formula & symmetry & case & functional & remark & result & observed \\
\hline
Co3Cu3Sn2 & R-3m & - & PET-OMat-S (machine-learned potential) & - & volume 13.7 Å³/atom & - \\
Mn3NiN & P4/mmm & -0.5% uniaxial strain along [110] & DFT (PBEsol) & doubtful & σ (uniaxial, tension positive) -1.704 GPa & - \\
WVSi$_{4}$ & Cmmm, No. 65 & -1% uniaxial strain along [100] & r2SCAN meta-GGA & - & calculated electronic band gap 0.00 eV & - \\
Mn$_{3}$Ta$_{3}$Sb$_{2}$ & Pmm2, No. 25 & +1.2% biaxial strain in the (010) plane & PET-OMat-S (machine-learned potential) & - & volume 17.2 Å³/atom & - \\
CrNbW$_{2}$N$_{4}$ & P3m1, No. 156 & -2% biaxial strain in the (0001) plane & r2SCAN meta-GGA & - & a-axis lattice constant 2.784 Å; unit-cell edge length c 22.69 Å; crystal density 12.41 g/cc; average distance from each atom to its closest neighbor 2.111 Å; d$_{min}$(Cr–first shell) 2.029 Å; maximum distance from Cr to its first-shell neighbors 2.084 Å & - \\
TiWO5 & Pm & -1.2% uniaxial strain along [001] & PET-MAD-S 1.6 (machine-learned potential) & - & volume 11.9 Å³/atom & - \\
ReWS$_{4}$ & P2$_{1}$/m, No. 11 & - & DFT-LDA & - & heat of formation -0.90 eV/atom & - \\
Zn$_{2}$HgCd$_{5}$Se$_{8}$ & P3m1, No. 156 & - & DFT (PBE) & - & heat of formation -0.57 eV/atom & - \\
HfSiC2 & R3m & - & PET-MAD-S 1.6 (machine-learned potential) & without LO-TO splitting & highest Γ-point phonon frequency 808 cm^-1 & - \\
CuY$_{2}$RbS$_{4}$ & Cmcm, No. 63 & - & DFT (PBEsol) & - & heat of formation -1.73 eV/atom & - \\
Sn7Ge & Cm & - & r2SCAN meta-GGA & - & crystal density 5.572 g/cc; average distance from each atom to its closest neighbor 2.754 Å; a-axis lattice constant 16.94 Å; unit-cell edge length b 4.554 Å; unit-cell edge length c 7.885 Å; cell angle beta (conventional cell) 117.7 ° & - \\
MoReS$_{4}$ & P$\bar{6}$m2, No. 187 & - & PBE+D3(BJ) & without LO-TO splitting & highest Γ-point phonon frequency 453 cm^-1 & - \\
In3Ga2AlAs6 & P3m1 & - & r2SCAN meta-GGA & without LO-TO splitting & highest Γ-point phonon frequency 360 cm^-1 & - \\
GaInSc$_{2}$O$_{6}$ & R3, No. 146 & +3% uniaxial strain along [1-100], other dimensions held & r2SCAN meta-GGA & - & wavenumber of the lowest-lying optical phonon at the Brillouin zone centre (negative if imaginary) 144.1 cm^-1; mean high-frequency relative permittivity 4.385; polarization-averaged long-wavelength refractive index 2.094 & - \\
TiZr$_{6}$N$_{7}$ & R$\bar{3}$m, No. 166 & - & PET-OMat-S (machine-learned potential) & - & heat of formation -1.79 eV/atom & - \\
Sc2MnSe4 & Fd-3m & - & DFT (PBEsol) & - & magnetic moment per atom 0.71 μB/atom & saturation moment per atom = 0.6786 μB (single crystal, in a saturating field, 0.5 K, pulsed-field magnetization to 23 T) \\